{"formula": "AlBNSb", "sg": "R3m", "xc": "DFT (PBEsol)", "density of states within about 0.2 eV of the Fermi level [states/eV per atom]": 0.152, "mean Fermi velocity [10⁵ m/s]": 5.496}
{"formula": "NiCuAl3", "sg": "P3m1", "xc": "rSCAN", "density of states within about 0.2 eV of the Fermi level [states/eV per atom]": 0.188}
{"formula": "SiC", "sg": "P-6m2", "case": "uniaxial strain ε = +2% along [1-100]", "xc": "r2SCAN+rVV10", "volume [Å³/atom]": 14.2, "expt.": "unstrained SiC (51-layer polytype, R3m): volume 10.34 Å³/atom (diffraction)"}
{"formula": "Si2CGe", "sg": "Cm", "xc": "AM05", "density of states within about 0.2 eV of the Fermi level [states/eV per atom]": 0.130}
{"formula": "Al3PAsSb", "sg": "Cm", "case": "(001) biaxial strain, ε = +3%", "xc": "DFT (PBEsol)", "lowest optical phonon at the zone centre (negative if imaginary) [cm⁻¹]": 78.60}
{"formula": "Ag2CuAl9", "sg": "P4/mmm", "case": "(001) biaxial strain, ε = +2.4%", "xc": "r2SCAN+D3(BJ)", "density of states within about 0.4 eV of the Fermi level [states/eV per atom]": 0.341}
{"formula": "PdAu", "sg": "R-3m", "case": "+3.6% biaxial strain in the (10-10) plane, other dimensions held", "xc": "DFT (PBE)", "mean Fermi velocity [10⁵ m/s]": 4.765, "energy relative to the unstrained cell [meV/atom]": 40.94, "mean in-plane stress, positive in tension [GPa]": 9.887}
{"formula": "Co2Ni3Cu2", "sg": "R3m", "xc": "AM05", "magnetic moment [μB/atom]": 0.72}
{"formula": "Mg3Cd5O8", "sg": "P3m1", "xc": "DFT (PBEsol)", "density [g/cm³]": 5.417, "mean distance to the nearest neighbour [Å]": 2.067, "lattice constant a [Å]": 3.449, "lattice constant c [Å]": 22.71, "mean distance from the Cd site to its 4 nearest neighbours [Å]": 2.176}
{"formula": "Sr2ZrSnO6", "sg": "P4/mbm", "xc": "DFT (PBEsol)", "formation energy [eV/atom]": -2.88}
{"formula": "K2TaNbO6", "sg": "R3m", "xc": "TPSS", "calculated smallest direct gap [eV]": 2.104}
{"formula": "WMo2ReS8", "sg": "P3m1", "case": "(0001) biaxial strain, ε = +1.2%", "xc": "PBE+D3(BJ)", "density of states within about 0.4 eV of the Fermi level [states/eV per atom]": 0.262, "spin polarisation near the Fermi level [%]": 18.88, "largest spin moment on one atom [μB]": 0.415, "energy relative to the unstrained cell [meV/atom]": 2.367, "mean in-plane stress, positive in tension [GPa]": 2.351}
{"formula": "Ti2NbMoS8", "sg": "C2/m", "case": "(100) biaxial strain, ε = +0.5%", "xc": "CHGNet 0.3.0 (machine-learned potential)", "volume [Å³/atom]": 19.3}
{"formula": "PbZrO3", "sg": "P4mm", "xc": "DFT (PBEsol)", "calculated smallest direct gap [eV]": 2.562}
{"formula": "Au3In2Ag", "sg": "C2/m", "xc": "PET-OMAD-S (machine-learned potential)", "remark": "doubtful: it relaxed to a cell whose proportions differ from the given one's by over 8%", "volume [Å³/atom]": 18.8}
{"formula": "TiTaRuCu", "sg": "P4mm", "xc": "DFT (PBEsol)", "formation energy [eV/atom]": -0.25}
{"formula": "SnMgO2", "case": "2D form, under an in-plane biaxial strain of -2%", "xc": "DFT (PBEsol)", "remark": "doubtful", "hole mass (harmonic mean over directions) [m_e]": 1.631}
{"formula": "TiSe2", "sg": "P-3m1", "case": "with the lattice vectors of HfSe2", "xc": "rev-vdW-DF2", "mean Fermi velocity [10⁵ m/s]": 2.474}
{"formula": "beta-tin Si", "case": "uniaxial strain ε = +1.2% along [110]", "xc": "DFT (PBE)", "volume [Å³/atom]": 15.3, "expt.": "unstrained Si (Fd-3m): volume 20.02 Å³/atom (300 K, diffraction)"}
{"formula": "orthorhombic MgSiN2", "case": "uniaxial strain ε = +2% along [100]", "xc": "DFT (PBEsol)", "calculated smallest direct gap [eV]": 4.380, "expt.": "MgSiN2 (Pna21): smallest direct gap 6.35 eV (film, optical transmittance)"}
{"formula": "KScHf2O6", "sg": "Amm2", "case": "pressurized to 5 GPa", "xc": "DFT (r2SCAN)", "remark": "doubtful", "electron effective mass [m_e]": 2.67}
{"formula": "Ba2ZnH6", "sg": "I4/mmm", "xc": "PET-MAD-S 1.6 (machine-learned potential)", "lowest optical phonon at the zone centre (negative if imaginary) [cm⁻¹]": -385.2}
{"formula": "BN", "case": "sheet, -1% biaxial strain in its plane", "xc": "GFN1-xTB (tight binding)", "energy relative to the unstrained cell [meV/atom]": 6.409, "mean in-plane stress, positive in tension [N/m]": -3.880}
{"formula": "TaNb2TiN4", "sg": "R3m", "case": "with the lattice vectors of TaNb2VN4", "xc": "DFT (PBE)", "density of states within about 0.2 eV of the Fermi level [states/eV per atom]": 0.443}